Simulation summary

## AlAg3 (001) surface in C2/c, No. 15, 11.7 Å slab
HSE06 hybrid DFT results
WF: 4.58 eV

## CoFeLa2O6 (11-20) surface in R-3, No. 148, 5.4 Å slab
PBEsol+SOC results
largest single-site spin moment (m_max): 3.320 μ_B
maximum absolute local orbital moment: 0.147 μ_B

## AlYMg (10-10) surface in P6_3/mmc, No. 194, 13.1 Å slab
DFT (PBEsol) results
E_surf: 1.53 J/m2

## Zn7S5SeTe in R3m, No. 160, neutral S_i, 42-site supercell
TPSSh results
calculated maximum bandgap in the neighbourhood of the Fermi energy: 1.887 eV
calculated E_LUMO − E_HOMO: 1.887 eV

## InVNbC in P-3m1, No. 164
r2SCAN meta-GGA results
unit-cell parameter a: 3.117 Å
lattice parameter c: 13.89 Å

## Zn4Cd2S2TeSe3 in Cm, No. 8
r2SCANh results
calculated bandgap energy: 1.80 eV

## alpha-V2O5 in Pmmn
r2SCAN meta-GGA results
remark: doubtful
lattice parameter c: 4.373 Å
lab value: a = 3.545, b = 11.498, c = 4.345 Å (diffraction, on the paper's own axes)

## FeScSi (100) surface in I4/mmm, No. 139, 7.7 Å slab
r2SCAN meta-GGA results
net spin moment: 0.54 μB per atom

## SnMnS4 in P2/m, No. 10, 2D sheet, 2 monolayers
rVV10 results
cleavage energy Ecl: 0.43 J/m2

## Ta5Mo3 in P4/mmm
r2SCAN meta-GGA results
enthalpy of formation: -0.17 eV/atom

## ZnCaGe in P-6m2, No. 187
DFT (PBEsol) results
single-crystal elastic constant C33: 63.32 GPa
single-crystal elastic constant C44: 31.71 GPa
Poisson's ratio νH in the Hill approximation: 0.208
polycrystalline longitudinal sound velocity: 4.855 km s⁻¹
polycrystalline transverse sound velocity: 2.947 km s⁻¹
Debye temperature ΘD from the average sound velocity: 349.8 K

## ordered Ga0.75Al0.25As in Pmm2, No. 25
DFT (PBEsol) results
unit-cell parameter a: 4.025 Å
lattice parameter b: 8.055 Å
lattice parameter c: 5.678 Å

## Ag3Y3Si2Ge (10-10) surface in P-62m, No. 189, 6.0 Å slab
vdW-DF results
DOS near EF (about ±0.2 eV): 0.334 states/eV per atom

## D024 Pt3Ti (0001) surface, 15.7 Å slab
DFT (PBEsol) results
WF: 5.33 eV
lab value: Pt3Ti (Pm-3m): work function 5.02 eV (single crystal, (111) face, ultraviolet photoelectron spectroscopy)

## hexagonal cadmium telluride (10-10) surface, 4.0 Å slab
r2SCAN+rVV10 results
remark: doubtful: it includes the strain energy of another functional's geometry
E_surf: 0.30 J/m2

## Ba2CaAl2P4 in P-1, Sc substituting for Ca, 1 in 4
HSE06 hybrid DFT results
calculated maximum bandgap in the neighbourhood of the Fermi energy: 0.781 eV
calculated E_LUMO − E_HOMO: 0.000 eV

## GaAg2BS4 in I-4, No. 82
DFT (PBEsol) results
lowest zone-centre optic mode frequency (negative when imaginary): 33.05 cm^-1

## RhMn4Ta in F-43m, No. 216, vanadium substitutional on Mn, 1 of 16 replaced
MS2 results
remark: doubtful: it includes the strain energy of another functional's geometry
substitution energy: -0.38 eV

## Ti8Ta in I4/mmm, (100) surface, 8.7 Å film
r2SCAN meta-GGA results
WF: 3.25 eV

## AlZnFe2 in P4/mmm, No. 123
HSE06 hybrid DFT results
DOS near EF (about ±0.4 eV): 0.314 states/eV per atom
spin polarization near EF: -30.74 %
largest single-site spin moment (m_max): 3.088 μ_B

## Ag5Pd4 (001) surface in I4/mmm, No. 139, 6.0 Å slab
DFT (PBEsol) results
remark: doubtful
DOS near EF (about ±0.2 eV): 0.643 states/eV per atom

## Ba3SiS2O3 in R3m, No. 160
r2SCAN+D3(BJ) results
atomic volume: 23.2 Å^3/atom

## Mo2Hg2O7 in P2/c, No. 13, Cd_Hg, 1 of 8 replaced
PET-OMAD-S (machine-learned potential) results
substitution energy: -0.64 eV

## WNiSi in Pnma, (001) surface, 13.9 Å film
HSE06 hybrid DFT results
calculated bandgap energy: 0.00 eV